compound; symmetry; case; theory; remark; result; measured
HfSSe; P2/m, #10; +3% equibiaxial strain in (100); PBE+D3(BJ); -; "lattice constant a 5.882 Å; lattice constant b 3.767 Å; lattice constant c 6.509 Å; density 6.668 g/cm³; mean distance to the nearest neighbour 2.603 Å; shortest distance from Se to its first shell of neighbours 2.682 Å"; -
FeMn; P4/mmm, #123; -1.5% equibiaxial strain in (100); r2SCAN meta-GGA; doubtful; "density of states within about 0.2 eV of the Fermi level 1.356 states/eV per atom; mean Fermi velocity 3.391 10⁵ m/s"; -
TiNbHf2O8; P-42m, #111; +1.5% (001) biaxial strain, out-of-plane dimension fixed; DFT (PBEsol); doubtful; density of states within about 0.4 eV of the Fermi level 0.373 states/eV per atom; -
Ba2NaTlI6; P4/mmm, #123; -; PET-MAD-S 1.6 (machine-learned potential); -; formation energy -1.55 eV per atom; -
CdPbS2; P3m1, #156; -; DFT (PBEsol); -; formation energy -0.43 eV per atom; -
BST50; Pm, #6; uniaxial [010] strain of +2.25%, laterally clamped; DFT (PBEsol); doubtful: the cells may differ in a second way, such as a distortion that only some of them made, so their differences needn't come from the stated change; "hole mass (harmonic mean over directions) 1.175 m_e; energy relative to the unstrained cell 5.742 meV/atom; uniaxial stress, positive in tension 6.565 GPa"; -
ZrTi3S8; Cmmm; -; DFT (PBE); -; formation energy -1.24 eV per atom; -
GaScYN3; P3m1, #156; in the YScInN3 lattice; DFT (PBEsol); -; "mean distance to the nearest neighbour 2.301 Å; mean distance from the Ga site to its 6 nearest neighbours 2.273 Å"; -
Al3P2As; P3m1; -; DFT-LDA; -; volume 20.9 Å³ per atom; -
Hg2SeTe; P3m1, #156; -2.4% strain applied along the [11-20] axis; DFT-LDA; -; volume 30.8 Å³ per atom; -
B2 lithium fluoride; -; at 6 GPa; LAK; -; volume 7.5 Å³ per atom; LiF (Fm-3m) at ambient pressure: volume = 8.17 Å³/atom (diffraction)
MnS2; Fd-3m; +1.5% uniaxial strain along [111], other dimensions held; DFT (PBEsol); -; "density of states within about 0.4 eV of the Fermi level 0.379 states/eV per atom; spin polarisation near the Fermi level -10.66 %; largest spin moment on one atom 2.676 μB; energy relative to the unstrained cell 0.698 meV/atom; uniaxial stress, positive in tension 1.040 GPa"; unstrained MnS2 (pyrite, Pa-3): ordered moment = 5 μB (for Mn)
Cu3Au-type Pb3Na; -; -; DFT (PBEsol); without LO-TO splitting; highest zone-center phonon 145 cm⁻¹; -
FeCu3Si4; R3, #146; at 2.5 GPa; DFT (PBE); -; change in volume -1.693 %; -
BiInCu3Ni3; Pm, #6; +0.5% equibiaxial strain in (001); DFT-LDA; -; calculated band gap 0.00 eV; -
Cd6S4TeSe; R3; -; MACE-MPA-0 (machine-learned potential); -; "shear modulus (Hill average) 14.30 GPa; Young's modulus (Hill average) 38.74 GPa; elastic constant C11 64.08 GPa; elastic constant C12 37.22 GPa; elastic constant C13 30.30 GPa; elastic constant C33 76.58 GPa"; -